* tetragonal MgAu6Sb in No. 123: r2SCAN+rVV10 shear elastic modulus 17 GPa
* rhombohedral BiFe3O3(TeO3)3 in No. 161: r2SCAN+U enthalpy of formation -1.38 eV/atom
* tetragonal NaBaCo2O4 in No. 82: r2SCAN+U net magnetization 0.12 Bohr magnetons per atom
* rhombohedral Sc5U3S8 in No. 166: r2SCAN+rVV10 enthalpy of formation -1.96 eV/atom
* tetragonal BiSe in No. 82: HSE06 hybrid DFT theoretical band-gap energy 0.00 eV
* monoclinic CuNiO(SO4) in No. 12: a test of r2SCAN+U's magnetic order (no splitting calculated) average altermagnetic splitting ⟨ΔE⟩ from HSE06 0.000 eV
* hexagonal Li10MnFeN4 in No. 191: r2SCAN meta-GGA (remark: the magnetic order is undecided) net magnetization 0.44 Bohr magnetons per atom
* monoclinic HfTiO4 in No. 13: HSE06 hybrid DFT theoretical min. direct gap 4.53 eV
* NiAs-type MnSe: DFT (PBE) volume per atom 19.7 Å³/atom; vs lab value: MnSe (P63mc): volume = 24.70 Å³/atom (diffraction)
* hexagonal LaPtAu in No. 194: r2SCAN meta-GGA volume per atom 23.5 Å³/atom
* rhombohedral Si3(PO4)N3 in No. 160: r2SCAN meta-GGA shear elastic modulus 139 GPa, Young's modulus 349 GPa
* hexagonal Cr2VO7 in No. 173: r2SCAN+U volume increase of the Li-filled structure relative to the unfilled host -9.4 %, average lithium insertion voltage 3.40 V, average Li binding energy at interstitial sites 3.40 eV/atom, lithium uptake in atoms per formula unit 1, energy of the Li-filled structure relative to competing phases 66 meV atom⁻¹
* trigonal Mg2CdP2 in No. 164: r2SCAN+rVV10 density 3.70 g cm⁻³, energy relative to competing phases 68 meV atom⁻¹, cohesive energy of the solid 2.92 eV/atom
* tetragonal LaRhPtGeSi in No. 129: r2SCAN meta-GGA enthalpy of formation -1.11 eV/atom
* monoclinic Na2TlAg3S3 in No. 11: HSE06 hybrid DFT theoretical min. direct gap 2.02 eV
* NaP in P212121: r2SCAN meta-GGA net magnetization 0.00 Bohr magnetons per atom
* orthorhombic Cs2SnSe3 in No. 63: r2SCAN+rVV10 volume per atom 37.3 Å³/atom; vs lab value: Cs2SnSe3 (C2/m): volume = 41.20 Å³/atom (diffraction)
* tetragonal LiCo2Se2 in No. 115: r2SCAN meta-GGA (remark: the magnetic order is undecided) highest magnetic moment on any atom 2.22 μB, saturation magnetisation μ_0M_s 0.00 T, absolute DOS spin polarization at EF 0.0 %, energy gain of the FM state over the most stable alternative spin configuration -3 meV per magnetic atom
* BaFe2OS2 in Pmmn, transition: Néel: r2SCAN linear response, Monte Carlo antiferromagnetic ordering temperature T_N from linear-response exchange parameters 342 K
* tetragonal Ca2As in No. 139: DFT (PBE) theoretical band-gap energy 0.00 eV
* skutterudite NdOs4Sb12: r2SCAN meta-GGA volume per atom 24.1 Å³/atom
* orthorhombic Mn3PtB2 in No. 38: r2SCAN meta-GGA volume per atom 11.3 Å³/atom
* cubic K2CuFeF6 in No. 225: r2SCAN meta-GGA highest magnetic moment on any atom 3.87 μB, saturation magnetisation μ_0M_s 0.00 T, energy gain of the FM state over the most stable alternative spin configuration -10 meV per magnetic atom
* rhombohedral Li2TmScO4 in No. 166: r2SCAN meta-GGA enthalpy of formation -3.18 eV/atom
* monoclinic SrV2O6 in No. 12: r2SCAN meta-GGA density 3.43 g cm⁻³, energy relative to competing phases 18 meV atom⁻¹, cohesive energy of the solid 5.93 eV/atom
* LiAlSbI7 in P21: HSE06 hybrid DFT theoretical min. direct gap 2.79 eV
* monoclinic Mg3Hf2Ta2S8 in No. 8: DFT (PBEsol) enthalpy of formation -1.38 eV/atom
* monoclinic Li3Ni3MnO8 in No. 12: r2SCAN meta-GGA enthalpy of formation -1.64 eV/atom
* trigonal ThCu2As2 in No. 164: r2SCAN meta-GGA density 8.54 g cm⁻³, energy relative to competing phases 18 meV atom⁻¹, cohesive energy of the solid 4.64 eV/atom
* rhombohedral double perovskite Ba2BiTaO6: HSE06 hybrid DFT volume per atom 15.7 Å³/atom
* monoclinic SbAsTe2I2 in No. 8: HSE06 hybrid DFT theoretical band-gap energy 1.09 eV
* trigonal BaCoO2 in No. 152, double counting: following, kelvin: 600: PBEsol+DMFT at 600 K, paramagnetic Eg (DMFT, paramagnetic) 2.9 eV, largest long-lived local moment of the paramagnet along a single axis from dynamical mean-field theory 2.8 μB, largest instantaneous local magnetic moment along one axis from DMFT 2.85 μB